According to band alignment (HSE06, as a correction to r2SCAN), the (010) face of M-DyTaO4 (against: InP) (remark: 4f levels left out) has a conduction-band discontinuity ΔE_C with respect to InP (HSE06 hybrid functional) of 1.30 eV, a HSE06 VBO for holes coming from InP of 3.06 eV and a limiting band-offset barrier for carriers from InP at the most stable face (HSE06) of 1.30 eV.

At the r2SCAN+U+rVV10 level, Ni(NO3)2 (P-1) shows a formation energy from the elements of -0.6 eV atom⁻¹. When Ni(NO3)2 (phase not stated) is measured, the formation enthalpy is -101.5 kcal/mol (298 K).

According to r2SCAN+rVV10, the (231) face of tetragonal SnGe4 (I4_1/a, #88) has a surface energy γ of 1.1 J/m^2.

According to r²SCAN, trigonal Y7BeIr16O48 (P31m, #157) has a mean atomic volume of 12 Å^3/atom.

At the r²SCAN level, cubic K3Ca12Bi4Se3Br9 (Pm-3n, #223) shows a mean atomic volume of 32 Å^3/atom.

According to r²SCAN, the (001) face of tetragonal GaSn2Sb (I-42d, #122) (remark: on the GaSb side of (001), nearest to Ga and Sb) has a r2SCAN H2(g) dissociative chemisorption barrier of 0.91 eV and a r2SCAN transition-state energy for H2 dissociation of 0.91 eV.

According to r²SCAN, cubic ThCo2Sn (Fm-3m, #225) has a ρ_calc of 10.51 g/cm³, a decomposition energy (negative if stable) of 132 meV per atom, an atomization energy per atom of 4.86 eV atom⁻¹ and a N(E_F) of 0.39 per eV per atom.

According to r²SCAN, orthorhombic ZnPt2Ru3O12 (Cmm2, #35) has a total magnetic moment per atom of 0.1 μ_B/atom.

According to r2SCAN+rVV10, triclinic CaInAl3Si5O16 (P-1, #2) has a ρ_calc of 2.94 g/cm³ and an atomization energy per atom of 6.35 eV atom⁻¹.

According to r²SCAN, triclinic Ca23PbW7PoO48 (P-1, #2) has a shear modulus of 67 GPa and a modulus of elasticity in tension of 170 GPa.

At the r²SCAN level, the (01-12) surface of AcB2C (R-3m) shows a surface energy γ of 1.0 J/m^2.

At the r2SCAN+rVV10 level, orthorhombic CsCuHfS3 (Cmcm, #63) shows a mean atomic volume of 23 Å^3/atom.

At the r²SCAN level, B1 CrN shows a calculated E_gap of 0.3 eV.

According to r²SCAN, brannerite-type CeTi2O6 has a mean atomic volume of 12 Å^3/atom. As measured, CeTi2O6 (C2/c) has a volume of 12.28 Å³/atom (diffraction).

At the r2SCAN+rVV10 level, the (11-2) face of monoclinic Cd6ZnSb2Te4 (C2, #5) (remark: perhaps lowered by a distortion) shows a surface energy γ of 0.5 J/m^2.

At the r2SCAN+rVV10 level, the (001) face of orthorhombic CuAu2TaTe4 (Pma2, #28) shows a surface energy γ of 0.5 J/m^2.

At the r²SCAN level, NiAl3 (Pnma) shows a K_0 of 126 GPa.

At the r²SCAN level, UCu5 (F-43m) shows a calculated E_gap of 0.0 eV. Experimentally, it has a band gap of 0 eV (a metal, no gap).

According to r2SCAN+D4, rhombohedral Ga2SbSe2 (R-3m, #166) has a ρ_calc of 5.10 g/cm³ and a decomposition energy (negative if stable) of 42 meV per atom.

According to r2SCAN+rVV10, Mg19Cd5Te23 (Amm2) has a formation energy from the elements of -0.9 eV atom⁻¹.

At the r2SCAN+rVV10 level, orthorhombic La2Se3 (Pnma, #62) shows a ρ_calc of 6.11 g/cm³, a decomposition energy (negative if stable) of -69 meV per atom and an atomization energy per atom of 5.67 eV atom⁻¹. In the lab, La2Se3 (I-43d) shows a cohesive energy of 5.11 eV per atom (heats of formation). In the lab, La2Se3 (cubic, I-43d) shows a density of 6.15 g/cm³ (theoretical density).

At the HSE06 level, orthorhombic In2O3 (Pbcn, #60) shows a calculated direct gap E_g^dir of 2.54 eV. As measured, In2O3 (Ia-3) has an optical gap of 3.7 eV.

At the r2SCAN+rVV10 level, monoclinic VO(AsO4) (Cc, #9) shows a formation energy from the elements of -1.9 eV atom⁻¹.

At the r²SCAN level, the (110) surface of NiPdSi2 (P21/m) (no spin) shows a surface energy γ of 1.5 J/m^2.

At the HSE06 level, tetragonal KInTe2 (I4/mcm, #140) shows a calculated E_gap of 1.7 eV.

According to HSE06, cubic Mg3ZnSe4 (P-43m, #215) has a calculated E_gap of 3.2 eV.

According to r²SCAN, the (112) face of tetragonal BiAsO4 (I4_1/a, #88) has a surface energy γ of 0.7 J/m^2.

According to r2SCAN+rVV10, orthorhombic TaSe5 (Cmcm, #63) has a calculated E_gap of 0.0 eV.

At the r²SCAN level, rhombohedral HgCdZn2Ti9N8 (R3m, #160) shows a Wulff shape elongation of 1, a flatness of the equilibrium crystal habit of 3.49, a largest {hkl} Wulff area fraction of 64 %, a Wulff-averaged surface energy of 0.91 J/m^2, a formation energy of a 5 nm nanoparticle of -1.393 eV atom⁻¹ and an equilibrium morphology sphericity of 0.68.

According to r2SCAN+rVV10, tetragonal MnGa2Se4 (I-4, #82) has a mean atomic volume of 25 Å^3/atom. When it is measured, the volume is 24.76 Å³/atom (diffraction).

According to r2SCAN+rVV10, BiSc5Te4 (Immm) has a mean atomic volume of 25 Å^3/atom.

At the r²SCAN level, trigonal Ag4CdAl3 (P3m1, #156) shows a mean atomic volume of 17 Å^3/atom.